Calculated properties

Within hybrid DFT (HSE06), indium tantalate (space group F-43m) is found to have an E_f of -2.26 eV atom⁻¹.
EuC2 (space group I4/mmm) (+2% biaxial strain in the (001) plane) was studied in DFT (PBEsol), where its a equals 3.885 Å, its cell length c equals 6.416 Å, its volumetric mass density equals 6.034 g cm⁻³, its ⟨dNN⟩ equals 1.708 Å, its shortest Eu–neighbor distance in the first coordination shell equals 2.570 Å and its longest Eu–neighbour distance in the first coordination sphere equals 2.821 Å.
Within DFT-LDA, magnesium hafnate (space group R-3) is found to have an orientationally averaged electronic relative permittivity εr,∞ of 3.960, a n_avg (long-wavelength limit, mean over directions) of 1.990 and a birefringence (ne − no) of -0.151.
Cu2MgS2Se2Si (space group Fmm2) was studied in DFT (PBEsol) (remark: doubtful), where its orientationally averaged electronic relative permittivity εr,∞ equals 7.712 and its n_avg (long-wavelength limit, mean over directions) equals 2.777.
Within DFT (PBEsol), Hf4BN3 (space group Pm-3m) is found to have an electron-phonon interaction constant lambda of 0.513 and a mean free path of electrons at room temperature of 7.502 nm.
C2Cr4GeLa2Si3 (space group I4mm) was studied in MN15-L, where its net magnetic moment μ equals 0.74 μB/atom.
Cd6SSeTe4 (space group C2) (lattice parameters set to Hg6SeSTe4 values) was studied in hybrid DFT (HSE06), where its calculated bandgap equals 0.43 eV.
Within DFT (PBEsol), cubic tungstic oxide (shear strain of +4.5% between the [001] and [110] directions) (remark: without LO-TO splitting) is found to have a top zone-centre optical mode of 613 cm⁻¹.
Within hybrid DFT (HSE06), P2SiZr (space group Pm) is found to have an average volume per atom of 16.7 A^3/atom.
Cu2InSn4 (space group R-3m) was studied in rVV10, where its average DOS within approximately ±0.2 eV of the Fermi level equals 0.376 states/eV per atom.
Br6CsHgY (space group P312) (3 GPa) was studied in evGW@r²SCAN, where its calculated bandgap equals 4.49 eV.
Within rev-vdW-DF2, SnSH2 (space group Cm) (on the lattice of GeSH2) (remark: without LO-TO splitting) is found to have a top zone-centre optical mode of 4243 cm⁻¹.
Within hybrid DFT (HSE06), L12 Ni3Pt (+2% biaxial strain parallel to (110), zero out-of-plane strain) is found to have a calculated bandgap of 0.00 eV.
Within DFT (r2SCAN), diamond-cubic germanium (space group Fd-3m) is found to have an average volume per atom of 22.8 A^3/atom. As measured, Ge (Fd-3m) has a volume of 22.63 Å³/atom (diffraction).
Within MACE-MPA-0 (machine-learned potential), In2CuGa3O6 (space group C2/m) (+3% biaxial strain in the (001) plane) is found to have an average volume per atom of 13.3 A^3/atom.
Within DFT (r2SCAN), TiTaMo2Ge2 (space group P4mm) is found to have a volumetric mass density of 9.741 g cm⁻³, a ⟨dNN⟩ of 2.610 Å, an a of 3.696 Å, a cell length c of 7.061 Å and an average distance from the Mo site to its 8 nearest neighbors of 2.661 Å.